## GeOSe in P4/nmm, #129, keeping the ZrOSe lattice
DFT-PBEsol results
mean distance to the nearest neighbour: 2.250 Å
mean distance from the Ge site to its 4 nearest neighbours: 2.040 Å

## YAl<sub>2</sub>Si<sub>2</sub> in P-3m1, #164
vdW-DF-C09 results
volume: 20 Å³/atom
experimental value: volume 20.06 Å³/atom (diffraction)

## NiCu<sub>5</sub> in C2/m, #12, biaxially strained by +2% in the (001) plane
DFT (LDA) results
density of states within about 0.2 eV of the Fermi level: 0.400 states/eV per atom
energy relative to the unstrained cell: 8.958 meV/atom
mean in-plane stress, positive in tension: 6.564 GPa

## wurtzite gallium(III) arsenide
DFT-PBE results
shear modulus (Hill average): 38.85 GPa
Young's modulus (Hill average): 96.25 GPa
energy relative to the zinc blende structure: 11.05 meV/atom
Poisson's ratio (Hill average): 0.239
Vickers hardness (empirical estimate): 5.867 GPa
longitudinal speed of sound in a polycrystal: 4.755 km/s
experimental value: GaAs (F-43m): shear modulus 46.6 GPa, Young's modulus 123 GPa, longitudinal speed of sound 5.15 km/s (acoustic velocity for backward Brillouin scattering); GaAs (cubic, F-43m): Knoop hardness 750 kgf/mm², or 7.35 GPa (298 K); GaAs (sphalerite, F-43m): Poisson's ratio 0.29

## carbon dioxide (CO<sub>2</sub>) in P4<sub>2</sub>/mnm, #136
HSE06@PBE results
computed smallest direct gap: 2.509 eV

## wurtzite AlN in P63mc, +2% uniaxial strain along [0001], other dimensions held
MEAM (force field) results
remark: without LO-TO splitting
top optical phonon: 774 cm-1
experimental value: AlN (F-43m): highest zone-centre phonon 646 cm⁻¹ (film, infrared spectroscopic ellipsometry)

## TiTaN<sub>2</sub> in P-6m2, #187
DFT (LDA) results
volume: 10 Å³/atom

## L10 CoNi in P4/mmm, #123
MACE-MPA-0 (machine-learned potential) results
volume: 11 Å³/atom

## B2NP in R3m
SevenNet-0 (machine-learned potential) results
remark: without LO-TO splitting
top optical phonon: 936 cm-1

## c-titanium(IV) sulfide
PBE+D3(BJ) results
shear modulus (Hill average): 33.81 GPa
Young's modulus (Hill average): 84.40 GPa
elastic constant C11: 87.82 GPa
elastic constant C12: 39.92 GPa
elastic constant C44: 42.59 GPa
Poisson's ratio (Hill average): 0.248

## SnGe7Si2 in R3m, +1.5% biaxial strain in the (0001) plane
DFT-PBE results
strain normal to the (0001) plane: -0.578 %

## Cd<sub>2</sub>PI in P3m1, #156, biaxially strained by -2.4% in the (0001) plane
rev-vdW-DF2 results
volume: 31 Å³/atom

## RbRe<sub>2</sub>O<sub>6</sub> in Fd-3m, #227
PET-OMat-S (machine-learned potential) results
lowest optical phonon at the zone centre (negative if imaginary): -86.87 cm⁻¹

## β-zinc pyrovanadate in C2/m, #12
DFT-r2SCAN results
volume: 12 Å³/atom
experimental value: volume 12.71 Å³/atom (diffraction)

## Pb<sub>4</sub>SSe<sub>2</sub>Te in Pmm2, #25
DFT-PBE results
remark: doubtful: it includes the strain energy of another functional's geometry
energy of formation: -0.5 eV/atom

## ordered Sn<sub>0.25</sub>Si<sub>0.25</sub>Ge<sub>0.5</sub> in R-3m, #166, (0001) in-plane biaxial strain of +2.25%, no out-of-plane cell relaxation
AM05 results
density of states within about 0.2 eV of the Fermi level: 0.158 states/eV per atom

## KCoO<sub>2</sub> in I-4, #82, (001) in-plane biaxial strain of +1.5%, no out-of-plane cell relaxation
DFT-PBE results
largest spin moment on one atom: 2.198 μB
energy relative to the unstrained cell: 2.831 meV/atom
mean in-plane stress, positive in tension: 2.119 GPa

## CdCuO<sub>2</sub> in P4/mmm, #123
MACE-MPA-0 (machine-learned potential) results
volume: 12 Å³/atom

## ordered Hf<sub>0.5</sub>Ti<sub>0.5</sub>O<sub>2</sub> in I-4m2, #119, biaxially strained by -0.8% in the (001) plane
DFT-PBE results
volume: 13 Å³/atom

## Ag3Bi in Pm-3m
revPBE results
density of states within about 0.2 eV of the Fermi level: 0.290 states/eV per atom
mean Fermi velocity: 10.81 10⁵ m/s

## Hf3ZrO8 in P-42m
PW91 results
mean electron mass: 0.89 m_e

## CuSn2ZnO4 in P4mm, at 6 GPa
r2SCAN+rVV10 results
lattice constant a: 3.750 Å
lattice constant c: 7.284 Å
density: 6.976 g/cm³
mean distance to the nearest neighbour: 2.015 Å
shortest distance from O to its first shell of neighbours: 1.909 Å
longest distance from O to its first shell of neighbours: 2.156 Å

## LiVF<sub>4</sub> in I4<sub>1</sub>md, #109
revPBE results
remark: doubtful
density of states within about 0.4 eV of the Fermi level: 0.496 states/eV per atom
spin polarisation near the Fermi level: 100 %

## FeCo2NiB2 in Cm
DFT-PBE results
remark: doubtful: it includes the strain energy of another functional's geometry
energy of formation: -0.2 eV/atom

## SnGe5N8 in R-3m, -2.4% biaxial strain in the (11-20) plane
r2SCAN+rVV10 results
computed band gap: 1.9 eV

## Ga<sub>6</sub>P<sub>5</sub>As in C222, #21
PET-OMat-S (machine-learned potential) results
energy of formation: -0.4 eV/atom

## InNbC<sub>2</sub> in P6<sub>3</sub>mc, #186
RPBE results
energy of formation: 0.5 eV/atom

## RuCuGa in I4mm, #107
DFT-PBEsol results
density: 10.04 g/cm³
mean distance to the nearest neighbour: 2.534 Å
lattice constant a: 2.983 Å
lattice constant c: 8.714 Å
mean distance from the Ga site to its 8 nearest neighbours: 2.537 Å

## ordered Cd<sub>0.5</sub>Hg<sub>0.5</sub>Te in P3m1, #156, biaxially strained by +0.5% in the (0001) plane
PET-MAD-S 1.6+D3(BJ) (machine-learned potential) results
lowest optical phonon at the zone centre (negative if imaginary): 24.80 cm⁻¹

## ordered RuGe<sub>0.5</sub>Si<sub>0.5</sub> in Pmn2<sub>1</sub>, #31, keeping the Ni<sub>2</sub>GeSi lattice
DFT-PBEsol results
density of states within about 0.2 eV of the Fermi level: 0.726 states/eV per atom

## ZrSn<sub>2</sub>SiO<sub>8</sub> in P3m1, #156, keeping the TiSn<sub>2</sub>SiO<sub>8</sub> lattice
DFT-PBEsol results
mean electron mass: 0.74 m_e

## InAl<sub>2</sub>Sb<sub>3</sub> in I-4m2, #119
DFT-PBEsol results
density: 4.769 g/cm³
mean distance to the nearest neighbour: 2.700 Å
lattice constant a: 4.446 Å
lattice constant c: 18.81 Å
mean distance from the Sb site to its 4 nearest neighbours: 2.721 Å